DFT results

Ca₂PCl in P3m1, No. 156 by DFT-PBEsol -> mean atomic volume 27.7 Å³ per atom
lanthanum ruthenium aluminum oxide La₂RuAlO₆ in P4/mmm, No. 123, at a pressure of 3 GPa by DFT-PBEsol -> unit-cell edge length a 3.835 Å, unit-cell parameter c 7.657 Å, density 7.399 g cm⁻³, average nearest-neighbor distance ⟨dNN⟩ 2.047 Å, average of the 6 shortest interatomic distances from the Ru site 1.944 Å
titanium(III) nitride (TiN), +1% isotropic strain within the (001) plane by GFN1-xTB (tight binding) -> lowest optical phonon frequency at Γ (imaginary shown as negative) 260.8 cm^-1
titanium monosilicide (TiSi) in Cmmm, No. 65 by PET-OMat-S (machine-learned potential) -> mean atomic volume 14.6 Å³ per atom
Si₂P₂O in Cmc2₁, No. 36 by DFT-PBE -> bulk elastic modulus 38 GPa
MgAgAs-type ErNiSb, -2.25% isotropic strain within the (001) plane by DFT-PBEsol -> mean atomic volume 19.7 Å³ per atom; vs measured: unstrained ErNiSb (F-43m): volume = 20.55 Å³/atom (diffraction)
Mg₄TiSiO₈ in F4̄3m, No. 216 by MACE-MPA-0+D3(BJ) (machine-learned potential) (remark: without LO-TO splitting) -> highest Γ-point phonon frequency 805 cm^-1
natisite-type lithium titanosilicate, (001)-plane biaxial strain: +1.5%, cell clamped out of plane by PET-OMat-S (machine-learned potential) -> strain-induced change in total energy 4.193 meV/atom, mean biaxial stress (tension positive) 4.210 GPa
Sc2V2CoCu in P4/mmm by DFT-PBEsol -> density 5.835 g cm⁻³, average nearest-neighbor distance ⟨dNN⟩ 2.645 Å, unit-cell edge length a 2.931 Å, unit-cell parameter c 10.41 Å, average of the 8 shortest interatomic distances from the Co site 2.499 Å
yttrium monoaluminate (YAlO₃) in C2/m, No. 12 by DFT-PBEsol -> computed direct band gap 4.088 eV
ordered Ga₀.₅Al₀.₅N in R3m, No. 160 by PBE0@PBE -> computed energy gap 4.44 eV
WMoN2 in P3m1 by DFT-PBE -> unit-cell edge length a 2.858 Å, unit-cell parameter c 11.51 Å, density 12.55 g cm⁻³, average nearest-neighbor distance ⟨dNN⟩ 2.163 Å, shortest bond length from W to its first coordination sphere 2.136 Å, longest center-to-vertex distance in the W coordination polyhedron 2.255 Å